Simulation summary

Formula & Space group & Method & Result & lab value \\
\hline
CeP5 & P21/m & time-dependent LDA & main peak of electron energy loss by TDDFT 17.8 eV & - \\
PbCl2-type BaBrCl & - & r2SCAN, of the electrons alone, at long wavelengths & birefringence 0.006; refractive index 1.826 & - \\
NaPd$_2$In & I4/mmm, no. 139 & r2SCAN meta-GGA & width of the hyperbolic range of photon energy 0.00 eV; chroma C* 8; lightness L* 81; redness a* 3; yellowness b* 7; least plasma energy over polarisations 5.56 eV & - \\
SrPb$_2$Sb$_2$ & P-3m1, no. 164 & HSE06 hybrid DFT & formation energy -0.49 eV per atom & - \\
Li3PdSi & R3m & DFT (PBEsol) & density 3.78 g/cm³; states at Fermi level 0.17 per eV per atom & - \\
Bi$_2$NbO$_4$(AsO$_4$) & I-4, no. 82 & r2SCAN+rVV10 & calculated band gap 3.59 eV & - \\
LaSbSe & P4/nmm, no. 129 & r2SCAN meta-GGA & volume 28.3 Å³ per atom & - \\
NbSe$_2$Cl$_2$ & C2/m, no. 12 & r2SCAN+rVV10 & mean electron mass within the layers 0.70 mₑ & - \\
ScCl$_3$ & R-3, no. 148 & rev-vdW-DF2 & formation energy -2.32 eV per atom & formation enthalpy -930 kJ/mol, or -2.4 eV/atom (298 K, thermochemical tables) \\
K2CdZnSb2 & Pmma & HSE06 hybrid DFT & calculated least direct gap 1.01 eV & - \\
Na$_2$ZrHg$_3$ & P4/mmm, no. 123 & r2SCAN meta-GGA & volume 23.3 Å³ per atom & - \\
LiLuCo$_2$B$_8$ & Amm2, no. 38 & r2SCAN meta-GGA & shear modulus 175 GPa; Young's modulus 411 GPa & - \\
LiMg$_2$In & F-43m, no. 216 & r2SCAN meta-GGA & formation energy -0.18 eV per atom & - \\
hexagonal antiperovskite Ba3SbN & P63/mmc & r2SCAN meta-GGA & calculated Kane energy of the transition across the least direct gap 0.00 eV & - \\
YbHF & P-62m, no. 189 & r2SCAN meta-GGA & volume 12.5 Å³ per atom & - \\
BiSI & Pmmn, no. 59 & r2SCAN meta-GGA & electronic permittivity by r2SCAN 8.57 & - \\